Simulation summary

CrVP2Se8 (#5), isolated sheet, 1 layer by r²SCAN+rVV10 -> calculated electronic band gap 0.27 eV
pyrite CuS2, (001) surface, 11.5 Å film by r²SCAN+D3(BJ) -> calculated electronic band gap 0.00 eV; vs expt.: bulk CuS2 (pyrite, Pa-3): band gap = 0 eV (a metal, no gap)
Pb2Pd (#140), (101) surface, 6.8 Å film by DFT (LDA) -> calculated electronic band gap 0.00 eV; vs expt.: bulk Pb2Pd (I4/mcm): band gap = 0 eV (a metal, no gap)
PtAu3 (C2/m), (010) surface, 7.1 Å film by DFT-PBEsol -> calculated electronic band gap 0.00 eV
Cs4SnPbCl12 (P4/mmm) by DFT-HSE06 -> calculated electronic band gap 2.84 eV
SnSi4C5 (#44) by DFT-PBE -> calculated electronic band gap 0.93 eV
GaYO3 (R-3c) by DFT-r2SCAN -> calculated electronic band gap 4.94 eV
BNbO4 (#141), (110) surface, 6.5 Å film by DFT (LDA) -> calculated electronic band gap 2.80 eV
GaAl2PAs2 (#44), (100) surface, 4.0 Å film by HSE06@PBE -> calculated electronic band gap 2.58 eV
Mg3SSeTe (#156), (11-20) surface, 10.6 Å film by HSE06@PBE -> calculated electronic band gap 2.94 eV
PbSiGe18 (#6) by DFT-PBEsol -> calculated electronic band gap 0.00 eV
beta-RuP4 (#2), (001) surface, 4.6 Å film by DFT (LDA) -> calculated electronic band gap 0.00 eV; vs expt.: bulk RuP4 (h, triclinic, P-1): band gap = 0.64 eV (powder, 400 to 550 K, thermal gap, twice the resistivity activation energy, resistivity vs temperature)
Si2CGe (I-42d) by HSE03 -> calculated electronic band gap 0.99 eV
Al2Ga2PAs3 (#160), (11-20) surface, 3.9 Å film by DFT (LDA) -> calculated electronic band gap 1.72 eV
InGaPSb (Pmm2) by PBEsol0 (remark: doubtful: the run may have ended in a false, metastable or unconverged electronic or spin state) -> calculated electronic band gap 0.16 eV
ZrTiO4 (P21), (001) surface, 10.3 Å film by PBE+U -> calculated electronic band gap 2.77 eV; vs expt.: bulk ZrTiO4 (alloy, Pbcn): band gap = 3.65 eV (diffuse reflectance at room temperature)
MoSeS (#12) by HSE06@PBE -> calculated electronic band gap 1.35 eV; vs expt.: MoSeS (Janus 1H monolayer, P3m1): optical gap = 1.75 eV (monolayer, 77 K, photoluminescence)
Sn4GeSeTe4 (#160), (11-20) surface, 6.5 Å film by DFT-PBEsol -> calculated electronic band gap 0.29 eV
ε-GaTe (P-6m2), sheet, 2 layers by vdW-DF2 -> calculated electronic band gap 0.91 eV; vs expt.: GaTe (C2/m): band gap = 1.67 eV (nanostructure, 4 layers, room-temperature photoluminescence peak)
zinc-blende BeS by HSE06@PBE -> calculated electronic band gap 4.06 eV; vs expt.: band gap = 5.5 eV
B2 AlCo, (110) surface, 10.0 Å film by DFT-PBEsol -> calculated electronic band gap 0.00 eV; vs expt.: bulk AlCo (Pm-3m): band gap = 0 eV (metallic, no gap)
InGaAlN3 (P21) by GW (G₀W₀@PBE) -> calculated electronic band gap 2.89 eV
Hf2CN (#59), (010) surface, 4.5 Å film by DFT (LDA) -> calculated electronic band gap 0.00 eV
Hf4Se3STe4, isolated sheet by DFT-PBEsol -> calculated electronic band gap 0.00 eV
Tl3SiF7 (P4/mbm) by SCAN -> calculated electronic band gap 3.87 eV
GeSi4C (Imm2), (010) surface, 3.7 Å film by revPBE -> calculated electronic band gap 0.00 eV
PbSn4S3Te2 (#160), (11-20) surface, 6.5 Å film by DFT-r2SCAN -> calculated electronic band gap 0.59 eV
AlYO3 (#167) by DFT-PBEsol -> calculated electronic band gap 5.04 eV
Mg2Ag4Ge2Te5S3 (#1) by DFT (LDA) -> calculated electronic band gap 0.33 eV
PdCuNa4F8 (#2) by DFT-HSE06 -> calculated electronic band gap 3.44 eV
Ga2In3P3As2 (#160), (11-20) surface, 6.1 Å film by DFT-r2SCAN -> calculated electronic band gap 0.70 eV
MoIrO5 (#38), (010) surface, 9.8 Å film by DFT-r2SCAN -> calculated electronic band gap 0.00 eV